DFT results

| Compound | Space group | Theory | Calculated band gap [eV] | experiment |
|---|---|---|---|---|
| TcTe₇S₄O₂₇F | P1, no. 1 | hybrid DFT (HSE06) | 3.6 | - |
| Mg3BN3 | P63/mmc | DD-r²SCANH | 3.5 | - |
| Mg₁₁As₄Se₅ | I-4m2, no. 119 | hybrid DFT (HSE06) | 2.2 | - |
| Ag2Ta4O11 | R-3c | evGW0 | 4.6 | band gap 3.9 eV (powder) |